DFT results

At the PBE level, Na6Cl5Br (Cmmm) shows a V/N of 23.7 Å³ per atom. According to PBEsol, trigonal GaSc2N3 (P3m1) has a V/N of 13.2 Å³ per atom. Experimentally, SiC (P3m1) has a volume of 10.34 Å³/atom (diffraction). According to PET-MAD-S 1.6+D3(BJ) (machine-learned potential), 33R-SiC has a V/N of 10.2 Å³ per atom. At the CHGNet 0.3.0 (machine-learned potential) level, FeRu (Pm-3m) shows a V/N of 12.8 Å³ per atom. At the PBEsol level, monoclinic PdPt4 (C2/m) ((001) biaxial strain, ε = -0.5%) shows a V/N of 14.9 Å³ per atom. At the AM05 level, stannite HgCu2SiTe4 shows a V/N of 28.2 Å³ per atom. At the PBEsol level, trigonal Sn3In7Pd2 (P3m1) shows a V/N of 24.8 Å³ per atom. At the PBEsol level, trigonal WTi (P3m1) shows a V/N of 16.2 Å³ per atom. According to Tersoff (force field), SiGe (Pmm2) (+1.5% biaxial strain in the (001) plane) has a V/N of 21.6 Å³ per atom. Measurements on unstrained BiFeO3 (R3c) find a volume of 12.48 Å³/atom (diffraction). At the MACE-MPA-0 (machine-learned potential) level, rhombohedral BiFeO3 (R3c) (+1.5% biaxial strain in the (0001) plane) shows a V/N of 13.4 Å³ per atom. At the MACE-MPA-0 (machine-learned potential) level, rhombohedral In3AlO6 (R3) shows a V/N of 11.9 Å³ per atom. At the rVV10+SOC level, trigonal ZnHg2Mg3Se6 (P3m1) shows a V/N of 27.6 Å³ per atom. At the PBEsol level, In4P3As (R-3m) (-1.6% biaxial strain in the (10-10) plane) shows a V/N of 20.6 Å³ per atom. At the rev-vdW-DF2 level, trigonal In2Pb2Se5 (P-3m1) shows a V/N of 27.2 Å³ per atom. According to PBEsol, trigonal MnCr2Sb3 (P-3m1) has a V/N of 19.1 Å³ per atom. At the PBE level, CeOSe (F-43m) shows a V/N of 21.1 Å³ per atom. According to rev-vdW-DF2, orthorhombic ReMo3S8 (Imm2) ((010) biaxial strain, ε = +2%) has a V/N of 18.3 Å³ per atom. According to rev-vdW-DF2, WMo3Te8 (Imm2) has a V/N of 25.4 Å³ per atom. According to PBEsol, orthorhombic Sn3NbSe8 (Cmmm) (1 GPa) (remark: doubtful: the cells may differ in a second way, such as a distortion that only some of them made, so their differences needn't come from the stated change) has a V/N of 24.6 Å³ per atom. At the PBE+D3(BJ) level, orthorhombic SnSiO4 (Cmmm) ((001) biaxial strain, ε = -2%) shows a V/N of 9.9 Å³ per atom. At the LDA level, GaAlNAs (R3m) shows a V/N of 16.1 Å³ per atom. At the PBE level, monoclinic Al2Cu2Se3Te (C2) shows a V/N of 23.7 Å³ per atom. At the PBEsol level, monoclinic Al2Ga2As3Sb (Pm) shows a V/N of 24.2 Å³ per atom. At the LDA level, Ti4CN (I-4m2) (-2% uniaxial strain along [100]) shows a V/N of 12.2 Å³ per atom.